[r²SCAN] monoclinic Ta4Co6RhCu intermetallic in Cm, no. 8, under 3 GPa pressure: near-Fermi-level density of states (DOS, window half-width ≈ 0.4 eV) = 1.068 states/eV per atom, spin polarization near the Fermi level = -9.20 %, maximum spin magnetic moment on a single atom = 1.615 μ_B
[GGA-PBE] orthorhombic chromium platinum boride (CrPt2B3) in Amm2, no. 38, lattice fixed to that of CrNi2B3: near-Fermi-level density of states (DOS, window half-width ≈ 0.4 eV) = 0.445 states/eV per atom
[BLYP] orthorhombic lead hafnium niobium oxide (Pb3HfNb2O9) in Cmmm, no. 65: near-Fermi-level density of states (DOS, window half-width ≈ 0.4 eV) = 0.332 states/eV per atom
[r²SCAN] trigonal In6NP3Sb2 in P3m1, no. 156, -2.4% uniaxial deformation along [1-100], cell otherwise fixed (remark: doubtful: the k-mesh, or the interpolation on it, may be too coarse): near-Fermi-level density of states (DOS, window half-width ≈ 0.4 eV) = 0.072 states/eV per atom
[vdW-DF-cx] trigonal TaVSn2S6TeSe in P3m1, no. 156, (0001) plane strained biaxially by +0.8%: near-Fermi-level density of states (DOS, window half-width ≈ 0.4 eV) = 0.404 states/eV per atom, spin polarization near the Fermi level = 39.98 %, maximum spin magnetic moment on a single atom = 1.354 μ_B
[r²SCAN] monoclinic tungsten titanium molybdenum silicide (W3Ti4MoSi8) in Pm, no. 6, (010) plane strained biaxially by +0.8%: near-Fermi-level density of states (DOS, window half-width ≈ 0.4 eV) = 0.595 states/eV per atom, ΔE vs. the undeformed cell = 1.638 meV/atom, avg. in-plane stress (+ = tension) = 2.155 GPa
[r²SCAN] tetragonal NiPtAg2Cu4 intermetallic in P4/mmm, no. 123, (001) plane strained biaxially by -1.2%: near-Fermi-level density of states (DOS, window half-width ≈ 0.4 eV) = 0.369 states/eV per atom
[GGA-PBE] Zr2TiN3 in C2/m: near-Fermi-level density of states (DOS, window half-width ≈ 0.4 eV) = 0.360 states/eV per atom, total energy with respect to the C2/m configuration with 44% unlike-atom pairs = -4.854 meV/atom
[GGA-PBEsol] orthorhombic tantalum niobium oxide (TaNb3O8) in Cmmm, no. 65 (remark: doubtful: this method may have relaxed the cell to another structure than the given one): near-Fermi-level density of states (DOS, window half-width ≈ 0.4 eV) = 0.461 states/eV per atom
[GGA-PBEsol] trigonal hafnium zirconium titanium nitride (HfZr3Ti2N6) in P-3m1, no. 164, +2% [11-20] uniaxial strain: near-Fermi-level density of states (DOS, window half-width ≈ 0.4 eV) = 0.345 states/eV per atom, ΔE vs. the undeformed cell = 5.001 meV/atom, uniaxial stress (+ tensile, − compressive) = 7.398 GPa
[GGA-PBEsol] NbTiAl10 in P312: near-Fermi-level density of states (DOS, window half-width ≈ 0.4 eV) = 0.613 states/eV per atom
[GGA-PBEsol] orthorhombic strontium ruthenium tin oxide (Sr3Ru2SnO9) in Cmmm, no. 65, under biaxial strain of +1.5% in the (001) plane, other dimensions fixed: near-Fermi-level density of states (DOS, window half-width ≈ 0.4 eV) = 0.369 states/eV per atom, spin polarization near the Fermi level = -12.61 %, maximum spin magnetic moment on a single atom = 1.340 μ_B
[DFT-LDA] hexagonal tungsten aluminum carbide (W3AlC2) in P63/mmc, no. 194, lattice fixed to that of Ta3AlC2: near-Fermi-level density of states (DOS, window half-width ≈ 0.4 eV) = 0.680 states/eV per atom
[GGA-PBEsol] Fe7PtPd6 in P4/mmm, +1.5% biaxial strain in the (001) plane, other dimensions held: near-Fermi-level density of states (DOS, window half-width ≈ 0.4 eV) = 0.786 states/eV per atom, spin polarization near the Fermi level = -61.02 %, maximum spin magnetic moment on a single atom = 2.948 μ_B, avg. in-plane stress (+ = tension) = 6.117 GPa
[SCAN] rhombohedral W6Cr7 intermetallic in R-3m, no. 166, under biaxial strain of +1.5% in the (0001) plane, other dimensions fixed (remark: doubtful: the average over energy may be far from the value at the Fermi level itself, and can even change the other way): near-Fermi-level density of states (DOS, window half-width ≈ 0.4 eV) = 1.000 states/eV per atom
[r²SCAN] orthorhombic Ca2In intermetallic in Pnma, no. 62: near-Fermi-level density of states (DOS, window half-width ≈ 0.4 eV) = 0.704 states/eV per atom
[DFT-LDA] hexagonal Ta2Nb2TiWN6 in P-6, no. 174: near-Fermi-level density of states (DOS, window half-width ≈ 0.4 eV) = 0.147 states/eV per atom
[PBE+D3(BJ)] trigonal Sc2TeSe in P3m1, no. 156: near-Fermi-level density of states (DOS, window half-width ≈ 0.4 eV) = 0.593 states/eV per atom, Voigt–Reuss–Hill shear modulus = 29.06 GPa, Hill-averaged Young's modulus = 73.13 GPa, elastic constant C11 = 98.46 GPa, elastic constant C12 = 22.65 GPa, elastic constant C13 = 32.96 GPa
[DFT-LDA] cubic manganese diselenide in Pa-3, no. 205: near-Fermi-level density of states (DOS, window half-width ≈ 0.4 eV) = 0.823 states/eV per atom, spin polarization near the Fermi level = -86.83 %, maximum spin magnetic moment on a single atom = 1.060 μ_B; vs measured: MnSe2 (cubic, Pa-3): ordered moment 5 μB (for Mn, 4.2 K)
[DFT-LDA] orthorhombic Pd2NiCd intermetallic in Pmm2, no. 25, ↑↓↑↓ spin stacking of (010) planes (remark: doubtful): near-Fermi-level density of states (DOS, window half-width ≈ 0.4 eV) = 0.950 states/eV per atom
[GGA-PBE] orthorhombic rhodium cobalt arsenide (RhCoAs) in Pnma, no. 62: near-Fermi-level density of states (DOS, window half-width ≈ 0.4 eV) = 0.834 states/eV per atom, spin polarization near the Fermi level = -24.21 %, maximum spin magnetic moment on a single atom = 0.394 μ_B
[MS2] rhombohedral cobalt nickel silicide (CoNiSi4) in R-3m, no. 166, (10-10) plane strained biaxially by +3%: near-Fermi-level density of states (DOS, window half-width ≈ 0.4 eV) = 0.224 states/eV per atom
[rev-vdW-DF2] monoclinic iron niobium telluride (FeNbTe4) in Pm, no. 6, (001) plane strained biaxially by -1.5%: near-Fermi-level density of states (DOS, window half-width ≈ 0.4 eV) = 0.668 states/eV per atom, avg. in-plane stress (+ = tension) = -1.766 GPa
[GGA-PBEsol] monoclinic niobium zirconium titanium oxide (NbZr2TiO8) in C2/m, no. 12 (remark: doubtful): near-Fermi-level density of states (DOS, window half-width ≈ 0.4 eV) = 0.336 states/eV per atom, spin polarization near the Fermi level = 37.30 %
[GGA-PBE] orthorhombic Hf4CN2 in Cmme, no. 67: near-Fermi-level density of states (DOS, window half-width ≈ 0.4 eV) = 0.463 states/eV per atom
[DFT-LDA] RbCoF3 in Pm-3m (remark: doubtful: the average over energy may be far from the value at the Fermi level itself, and can even change the other way): near-Fermi-level density of states (DOS, window half-width ≈ 0.4 eV) = 0.771 states/eV per atom
[SCAN] CuAu-I-type PtMn (remark: doubtful: the run may have ended in a false, metastable or unconverged electronic or spin state): near-Fermi-level density of states (DOS, window half-width ≈ 0.4 eV) = 0.368 states/eV per atom, maximum spin magnetic moment on a single atom = 3.900 μ_B; vs measured: ordered moment 4.3 μB (for Mn, at room temperature)
[rev-vdW-DF2] tetragonal SnCd7S2Se6 in P4mm, no. 99: near-Fermi-level density of states (DOS, window half-width ≈ 0.4 eV) = 0.153 states/eV per atom
[r²SCAN] Hf3O8 in Cmmm (remark: doubtful): near-Fermi-level density of states (DOS, window half-width ≈ 0.4 eV) = 1.110 states/eV per atom
[vdW-DF2] tetragonal hafnium titanium vanadium oxide (HfTi2VO8) in P-4m2, no. 115: near-Fermi-level density of states (DOS, window half-width ≈ 0.4 eV) = 0.249 states/eV per atom, spin polarization near the Fermi level = 89.94 %, maximum spin magnetic moment on a single atom = 0.917 μ_B
[WC] MnZn4 in Im-3m (remark: not the ground state; doubtful): near-Fermi-level density of states (DOS, window half-width ≈ 0.4 eV) = 0.751 states/eV per atom
[r²SCAN] hexagonal tantalum chromium nitride (TaCr5N6) in P-6m2, no. 187, under biaxial strain of +3% in the (0001) plane, other dimensions fixed: near-Fermi-level density of states (DOS, window half-width ≈ 0.4 eV) = 0.772 states/eV per atom